Calculated properties

HSE06 predicts that IrO3 (space group P6322) has a theoretical E_gap of 0.0 eV.
r²SCAN+rVV10 predicts that C11H13N5 (space group C2/c) has a theoretical E_gap of 2.5 eV.
HSE06 predicts that InPS4 (space group C2/m, No. 12) has a theoretical E_gap of 2.3 eV. Experimentally, InPS4 (I-4) has a band gap of 3.44 eV.
HSE06 predicts that LaTbNBr3 (space group C2/m) (remark: 4f levels left out) has a theoretical E_gap of 2.8 eV.